Simulation summary

[HSE06] (110) Hf2ZrNi surface (No. 123), film 4.5 angstroms in thickness (remark: doubtful: it includes the strain energy of another functional's geometry): surface energy per unit area = 1.58 J m⁻²
[PBEsol] CaY3 (No. 194): average volume per atom = 32.6 Å^3/atom
[PBEsol] Y2Ga6As3N5 (No. 38): average volume per atom = 16.1 Å^3/atom
[PBEsol] WTiSi2C4 (P3m1), Sn substituting for Si (site 2 of 2), 12.5% Sn: density of electronic states g(E) within roughly 0.4 eV on either side of the Fermi level = 0.262 states/eV per atom
[r2SCAN+SOC] Hf3Ir2Au3 (No. 189), Au-site Cd, substitution level 1/9 (remark: doubtful): density of electronic states g(E) within roughly 0.4 eV on either side of the Fermi level = 0.450 states/eV per atom
[LDA] ScPO4 (No. 63): average volume per atom = 11.2 Å^3/atom [experiment: ScPO4 (I41/amd): volume = 10.43 Å³/atom (diffraction)]
[r2SCAN] α-V2O5, vanadium-site Mn, x_Mn = 6.25%: lattice parameter a = 3.555 Å, length of lattice vector b = 11.43 Å, c-axis length = 4.395 Å, mean dopant-site bond length (CN = 5) = 1.788 Å, atomic volume change ΔΩ/Ω_0 = 0.144 %
[vdW-DF3-opt2] MgZr2Au3 (No. 123): calculated bandgap energy = 0.00 eV
[r2SCAN+rVV10] ThCr2Si2-type SrRh2As2, As-site Sn, substitution level 1/10: energy of substitution = 0.60 eV
[r2SCAN] Ca3Au2Zn2Sb4 (P-3m1), Ba substituting for Ca (12-fold site), 1 in 9: energy of substitution = -0.29 eV
[r2SCAN] RuFeSi (No. 63) (remark: doubtful: it includes the strain energy of another functional's geometry): formation energy per atom = -0.34 eV per atom
[PET-MAD-S 1.6+D3(BJ) (machine-learned potential)] Bi4STe2Se3 (Cm): average volume per atom = 30.2 Å^3/atom
[r2SCAN+SOC] SrAu5Zn (No. 119): density of electronic states g(E) within roughly 0.2 eV on either side of the Fermi level = 0.361 states/eV per atom
[r2SCAN] BaC2 (No. 15): calculated bandgap energy = 2.32 eV
[LDA] Ga2Te5 (No. 87): average volume per atom = 28.9 Å^3/atom
[HSE06] La2ScPt2 (P4/mbm), Zn substituting for Pt, 1 in 12: energy of substitution = 2.16 eV